ordered Cs2AuP0.5Sb0.5 [Amm2, #38] by optB88-vdW -> mean atomic volume 38.2 A^3/atom
iridium monoboride [P-6m2, #187] by DFT-LDA -> mean atomic volume 10.4 A^3/atom
W2CoNiSi2 [R-3m, #166] by MACE-MPA-0 (machine-learned potential) -> mean atomic volume 14.7 A^3/atom
Si2HCl5 [P21/c, #14] by vdW-DF2 -> mean atomic volume 26.0 A^3/atom
CuIn2Bi [R3m], -1.2% biaxial strain in the (0001) plane by GGA-PBEsol -> mean atomic volume 23.9 A^3/atom
yttrium fluoride [P63/mmc, #194] by r2SCAN meta-GGA -> mean atomic volume 11.5 A^3/atom; vs experiment: YF3 (Pnma): volume 11.95 Å³/atom (diffraction)
C4H10Cl2N6O4Zn [P21/c, #14], at 8 GPa by MACE-MPA-0 (machine-learned potential) -> mean atomic volume 9.0 A^3/atom; vs experiment: C4H10Cl2N6O4Zn (P21/c) at ambient pressure: volume 10.23 Å³/atom (diffraction)
ordered Hf3Te0.75S0.25 [P1, #1], +3.6% biaxial strain in the (001) plane by r2SCAN meta-GGA -> mean atomic volume 22.2 A^3/atom